DFT results

Formula	Space group	Case	Theory	Result	experimental value
M-type GdTaO4	C2/c	V substituting for Ta, 1 in 4	hybrid DFT (HSE06)	theoretical largest energy gap near the Fermi level 4.507 eV; theoretical energy gap between occupied and unoccupied states 4.507 eV; total spin moment per cell 28 Bohr magnetons; largest single-site spin moment (m_max) 6.949 Bohr magnetons	-
trigonal Ga₈S₅Se₃	P3m1, #156	-	DD-r2SCANH	theoretical largest energy gap near the Fermi level 2.623 eV; theoretical energy gap between occupied and unoccupied states 2.623 eV	-
tetragonal Al₂CS	P-4m2, #115	-	DFT-PBEsol	theoretical largest energy gap near the Fermi level 0.325 eV; theoretical energy gap between occupied and unoccupied states 0.325 eV	-
triclinic Cs₄In₂S₅	P-1, #2	-	RS-DDH	theoretical largest energy gap near the Fermi level 4.147 eV; theoretical energy gap between occupied and unoccupied states 4.147 eV	-
rhombohedral lithium niobate	R3c, #161	hydrogen on the lithium site (HLi), 1-in-14 replacement	hybrid DFT (HSE06)	theoretical largest energy gap near the Fermi level 4.893 eV; theoretical energy gap between occupied and unoccupied states 4.893 eV	undoped LiNbO3 (R3c): band gap = 3.76 eV (powder, diffuse reflectance)
monoclinic MgO₇Zn₆	Cm, #8	neutral oxygen-site vacancy (VO) (site 7 of 7), 28-atom simulation cell	GW (G0W0@r2SCAN)	theoretical largest energy gap near the Fermi level 2.918 eV; theoretical energy gap between occupied and unoccupied states 2.918 eV	-
yttrium orthoaluminate perovskite	-	lead on the yttrium site (PbY), 1-in-8 replacement	HSE12	theoretical largest energy gap near the Fermi level 4.551 eV; theoretical energy gap between occupied and unoccupied states 1.403 eV; total spin moment per cell 1 Bohr magnetons; largest single-site spin moment (m_max) 0.227 Bohr magnetons	-
tetragonal BiMnNa	P4/nmm, #129	-	PBE0	theoretical largest energy gap near the Fermi level 1.795 eV; theoretical energy gap between occupied and unoccupied states 1.795 eV; largest single-site spin moment (m_max) 4.430 Bohr magnetons	ordered moment = 4.5 μB (powder, for Mn, 16 K, neutron diffraction)